tetragonal SiS2: theory against experiment

Lattice constant c
- calculated, DFT-PBEsol: 8.606 Å
- calculated, PBE+D3(BJ): 8.773 Å
- calculated, DFT-PBE: 8.716 Å
- calculated, DFT-r2SCAN: 8.696 Å
- calculated, DFT-HSE06: 8.667 Å
- calculated, r2SCAN+D3(BJ): 8.723 Å
- calculated, DFT (LDA): 8.619 Å
- expt.: 8.718 Å (X-ray diffraction)

Lattice constant a
- calculated, DFT-PBEsol: 5.499 Å
- calculated, r2SCAN+D3(BJ): 5.443 Å
- calculated, DFT-PBE: 5.641 Å
- calculated, PBE+D3(BJ): 5.383 Å
- calculated, DFT-r2SCAN: 5.545 Å
- calculated, DFT-HSE06: 5.593 Å
- calculated, DFT (LDA): 5.371 Å
- expt.: 5.42 Å (X-ray diffraction)

Volume
- calculated, DFT-PBE: 23.14 Å³/atom
- calculated, PET-OMat-S (machine-learned potential): 23.26 Å³/atom
- calculated, MS1: 23.01 Å³/atom
- calculated, vdW-DF3-opt2: 21.55 Å³/atom
- calculated, rev-vdW-DF2: 21.59 Å³/atom
- calculated, SCAN+rVV10: 21.6 Å³/atom
- calculated, optB88-vdW: 21.84 Å³/atom
- calculated, DFT (LDA): 20.72 Å³/atom
- calculated, DFT-HSE06: 22.6 Å³/atom
- calculated, optB86b-vdW: 21.58 Å³/atom
- calculated, PBEsol+D3(BJ): 20.24 Å³/atom
- calculated, MS-PBEl: 23.53 Å³/atom
- calculated, DFT-PBEsol: 21.66 Å³/atom
- calculated, DFT-r2SCAN: 22.34 Å³/atom
- expt.: 21.34 Å³/atom (diffraction)